Calculated properties

| compound | symmetry | system | functional | remark | result | expt. |
|---|---|---|---|---|---|---|
| MnRh2Ga | Fm-3m | - | optB86b-vdW | - | magnetic moment 1.02 μB per atom | - |
| As2Li3Y | P-3m1 | - | PBEsol | - | bulk modulus 58 GPa | - |
| Hf2CrMn3 | R-3m | - | MACE-MPA-0 (machine-learned potential) | - | lowest optical phonon at the zone centre (negative if imaginary) 129.1 cm⁻¹ | - |
| rock-salt ZnO | Fm-3m | +0.75% biaxial strain in the (110) plane | AM05 | - | volume 9.8 Å³ per atom | unstrained ZnO (P63mc): volume 11.80 Å³/atom (diffraction) |
| C2Ge2Mo3Ti | P3m1 | - | HSE06 | - | volume 13.0 Å³ per atom | - |
| Sc2NbGaC | P4/mmm | - | WC | - | lowest optical phonon at the zone centre (negative if imaginary) 111.9 cm⁻¹ | - |
| RuAlCl6 | R-3m | -1% uniaxial strain along [0001] | LDA | not the ground state | largest spin moment on one atom 0.709 μB | - |
| C2NaPdRb | P3m1 | - | PBEsol | doubtful | mean electronic relative permittivity 6.377; long-wavelength refractive index (mean over directions) 2.525 | - |
| Pt2YZn | I4/mmm | - | PET-OMAD-S (machine-learned potential) | - | formation energy -0.85 eV per atom | - |
| Al2As3Ga | I-4m2 | - | PBEsol | - | volume 22.8 Å³ per atom | - |
| ordered Zr0.5Hf0.5NiGe2 | P4mm | - | PBEsol | - | calculated band gap 0.00 eV | - |
| Ca2In2S5 | P-3m1 | +1.6% biaxial strain in the (0001) plane, other dimensions held | rVV10 | - | energy relative to the unstrained cell 4.343 meV/atom; mean in-plane stress, positive in tension 1.639 GPa | - |